First-principles data

Within PBE, a sheet of TiS2 (space group P63/mmc) (1 layer) is found to have a computed smallest direct gap of 1.055 eV.

Within HSE03, HfZrO4 (space group P21/c) is found to have a computed smallest direct gap of 5.122 eV.

The (11-20) facet of Sn3SeTe2 (space group P-3m1) (8.9 Å thick) was studied in HSE06, where its computed smallest direct gap equals 1.047 eV.

Within HSE06@PBE, MgCd2PAs (space group P3m1) (remark: doubtful: the step to a band edge, which was taken from another method's bands, may not hold here) is found to have a computed smallest direct gap of 0.873 eV.

The (100) facet of Al3As2Bi (space group I-4m2) (10.4 Å thick) was studied in PBE (remark: doubtful: the gap is so narrow that the bands may be crossed or inverted), where its computed smallest direct gap equals 0.808 eV.

The (110) facet of rock-salt cesium chloride (space group Fm-3m) (22.5 Å thick) was studied in PBE, where its computed smallest direct gap equals 4.205 eV. When bulk CsCl (Pm-3m) is measured, the band gap is 8.3 eV.

The (11-20) surface of h-MgO (space group P63/mmc) (7.0 Å film) was studied in HSE06@PBE, where its computed smallest direct gap equals 4.532 eV. In the lab, bulk MgO (Fm-3m) shows a band gap of 7.83 eV.

Within LDA, a sheet of CuI (space group P3m1) (4 layers) is found to have a computed smallest direct gap of 1.525 eV. In experiments on bulk CuI (γ, F-43m), the band gap is 3.1 eV (direct).

Within rev-vdW-DF2, a (001) thin film of Ba2SnO4 (barium orthostannate) (about 13 Å thick, with lead in place of the outermost barium) is found to have a computed smallest direct gap of 2.869 eV.

Within HSE06@PBE, the (001) facet of ZrS2 (zirconium disulfide) (space group P21/c) (12.4 Å thick) is found to have a computed smallest direct gap of 2.183 eV.

Within r²SCAN, a two-dimensional structure of HfSSe (space group P3m1) (thickness of 5 layers) is found to have a computed smallest direct gap of 1.798 eV.

Within GLLB-SC, the (11-20) facet of wurtzite indium phosphide (space group P63mc) (14.7 Å thick) is found to have a computed smallest direct gap of 2.027 eV. As measured, InP (P63mc) has a band gap of 1.42 eV (nanostructure, 300 K, photoluminescence).